Computed values

Crystal & Symmetry & System & lab value & Theory & Remark & Result \\
\hline
C14 Laves phase Fe$_{2}$Nb & - & biaxially strained by +1% in the (0001) plane & - & DFT (PBE) & - & magnetic moment per atom 0.78 μB per atom \\
stannous telluride & R$\bar{3}$m & at the lattice parameters of GeTe & unstrained SnTe (Fm-3m): shear modulus = 20.8 GPa (isotropic average of measured elastic constants), Young's modulus = 51.2 GPa (ultrasonic pulse echo), Poisson's ratio = 0.267 (isotropic average of measured elastic constants), longitudinal speed of sound = 3250 m/s (ultrasonic pulse echo), transverse speed of sound = 1750 m/s (ultrasonic pulse echo); unstrained SnTe (NaCl structure, Fm-3m): Debye temperature = 170.5 K (from elastic constants, from room-temperature elastic constants) & PET-MAD-S 1.6 (machine-learned potential) & - & modulus of rigidity (Hill average) 24.51 GPa; Hill-averaged Young's modulus 66.38 GPa; Hill-averaged Poisson ratio 0.354; polycrystalline longitudinal elastic wave velocity v$_{l}$ 3.845 km s⁻¹; shear sound speed (polycrystalline) 1.827 km s⁻¹; elastic Debye temperature θ$_{D}$ 201.9 K \\
MgBi2TiO6 & R-3 & -3% biaxial strain in the (0001) plane & - & B3LYP & - & calculated energy gap 4.05 eV \\
Bi$_{2}$GeTe$_{4}$ & - & two-dimensional crystal & - & DFT (PBE) & - & effective mass of electrons 0.11 m_e \\
ZnIn4SnN6 & Cm & - & - & optB88-vdW & - & mean atomic volume 15.6 Å³/atom \\
BaIn2 & P4/nmm & -4.5% uniaxial strain along [110] & - & DFT (PBEsol) & - & lowest q = 0 optical phonon frequency ν$_{opt}$ (minus sign if imaginary) 49.44 cm-1 \\
GeO$_{8}$SiSn$_{2}$ & I$\bar{4}$ & - & - & DFT-LDA & - & calculated minimum direct band gap 1.910 eV \\
Sc3V3N8 & P-6 & - & - & PET-OMAD-S (machine-learned potential) & without LO-TO splitting & top zone-centre optical mode 951 cm-1 \\
10H-zinc monosulfide & - & -1% [11$\bar{2}$0] uniaxial strain & unstrained ZnS (phase not stated): hole mass = 0.58 m_e (300 K, zincblende and wurtzite not distinguished) & DFT-LDA & - & hole effective mass (harmonic mean over directions) 0.401 m_e \\
Br$_{3}$CsHg & Amm2 & under 0.5 GPa pressure & - & PBE+D3 & doubtful & enthalpy relative to the Pm$\bar{3}$m phase -0.65 meV atom⁻¹ \\
CaCN2 & R-3m & +4.5% shear strain between [0001] and [1-100] & - & GLLB-SC & - & hole effective mass (harmonic mean over directions) 1.373 m_e \\
VTaO2Se2 & Cmmm & - & - & DFT (PBEsol) & - & lattice constant a 6.578 Å; length of lattice vector b 8.829 Å; lattice constant c 3.174 Å; mass density 7.600 g/cm^3; average distance from each atom to its closest neighbor 2.167 Å \\
AsGaInP & Pm & biaxially strained by +1.5% in the (100) plane & - & DFT-LDA & - & E(ε) − E(0) 4.988 meV atom⁻¹; mean in-plane normal stress in the tension-positive convention 2.177 GPa \\
La$_{4}$O$_{9}$Y$_{2}$ & C2/m & biaxially strained by +1.6% in the (001) plane & - & DFT (PBE) & - & lattice constant a 14.12 Å; length of lattice vector b 3.927 Å; lattice constant c 8.870 Å; mass density 6.108 g/cm^3; average distance from each atom to its closest neighbor 2.318 Å; shortest La–neighbor distance in the first coordination shell 2.356 Å \\
LaFeAl2O6 & Fm-3m & - & - & PET-OMat-S (machine-learned potential) & not the ground state & polycrystalline longitudinal elastic wave velocity v$_{l}$ 7.265 km s⁻¹; shear sound speed (polycrystalline) 3.953 km s⁻¹; elastic Debye temperature θ$_{D}$ 598.8 K \\
O$_{6}$Pb$_{2}$SnTi & P4/mmm & under 4 GPa pressure & - & DFT (PBEsol) & doubtful & effective mass of electrons 0.69 m_e \\
Hf$_{3}$N$_{2}$Ti & Cc & - & - & DFT (PBE) & - & mass density 11.48 g/cm^3; average distance from each atom to its closest neighbor 2.171 Å; lattice constant a 6.387 Å; length of lattice vector b 10.73 Å; lattice constant c 6.063 Å; conventional unit-cell parameter β 121.7 deg \\
CrLa$_{2}$O$_{6}$V & P4/mmm & - & - & r2SCAN meta-GGA & - & average DOS within approximately ±0.2 eV of the Fermi level 0.230 states/eV per atom; spin polarisation near the Fermi level 100 %; largest local magnetic moment (spin contribution) 2.734 μB \\
MoNbS$_{4}$ & Pm & - & - & DFT (PBE) & - & calculated energy gap 0.00 eV \\
AuNiSn$_{2}$ & P$\bar{3}$m1 & - & - & vdW-DF & - & average DOS within approximately ±0.2 eV of the Fermi level 0.534 states/eV per atom; mean Fermi speed 6.565 10⁵ m/s \\
Sr2CaTi2O7 & I4mm & -0.75% uniaxial strain along [001] & - & DFT (PBE) & - & calculated minimum direct band gap 2.168 eV \\
MoS$_{2}$Se$_{2}$W & P$\bar{6}$m2 & biaxially strained by +3% in the (0001) plane & - & GFN1-xTB (tight binding) & - & E(ε) − E(0) 18.81 meV atom⁻¹; mean in-plane normal stress in the tension-positive convention 5.272 GPa \\
CoCu$_{3}$ & R$\bar{3}$m & - & - & EAM (force field) & - & single-crystal elastic constant C44 44.68 GPa; Hill-averaged Poisson ratio 0.324; polycrystalline longitudinal elastic wave velocity v$_{l}$ 4.814 km s⁻¹; shear sound speed (polycrystalline) 2.459 km s⁻¹; elastic Debye temperature θ$_{D}$ 361.8 K \\
Sn2PtS4Se2 & - & sheet, -0.8% biaxial strain in its plane & - & DFT (PBEsol) & - & conduction band minimum below the vacuum level 4.81 eV \\
ScAlO3 & R3c & - & - & r2SCAN meta-GGA & - & calculated minimum direct band gap 5.375 eV \\
C$_{5}$GeSi$_{4}$ & R3m & - & - & DFT (PBE) & - & hole effective mass (harmonic mean over directions) 0.581 m_e \\
HfO$_{6}$SnSr$_{2}$ & Fm$\bar{3}$m & under 4 GPa pressure & - & DFT (PBE) & - & calculated minimum direct band gap 4.048 eV \\
CHfMoN & P3m1 & - & - & DFT (PBEsol) & - & formation energy -0.83 eV/atom \\
Se$_{4}$TiZr & P$\bar{4}$m2 & - & - & r2SCAN meta-GGA & - & calculated minimum direct band gap 0.359 eV \\
Ge$_{5}$N$_{8}$Si & F$\bar{4}$3m & biaxially strained by -2% in the (001) plane & - & DFT (PBEsol) & - & mean in-plane normal stress in the tension-positive convention -9.676 GPa \\
FeHO$_{2}$ & P$\bar{1}$ & under 2 GPa pressure & - & revTPSS & doubtful: the cell isn't fully relaxed & magnetic moment per atom 0.00 μB per atom \\
CoW$_{7}$ & Im$\bar{3}$m & - & - & MACE-MPA-0 (machine-learned potential) & - & bulk modulus K 303 GPa \\